compound  space group  case  theory  atomic volume [A^3/atom]  experimental value
NaP3  I4/mcm, tetragonal  -  r²SCAN  25.8  -
As2S3  Pnma, orthorhombic  -  rVV10  22.7  As2S3 (P21/c): volume 23.38 Å³/atom (diffraction)
AlNaAsH  P63mc, hexagonal  -  PBEsol  18.4  -
CaCsAs  P4/nmm, tetragonal  -  HSE06  37.4  -
ZrTi2S5Se  P3m1, trigonal  -  SCAN+rVV10  21.0  -
TaO  R-3m, rhombohedral  at 8 GPa  PBEsol  10.6  TaO (Fm-3m) at ambient pressure: volume 10.50 Å³/atom (diffraction)
CaMgPtGaO6  R3  -  r2SCAN-L  11.1  -
Ga2In2S5Se  C2, monoclinic  -  MACE-MPA-0 (machine-learned potential)  21.3  -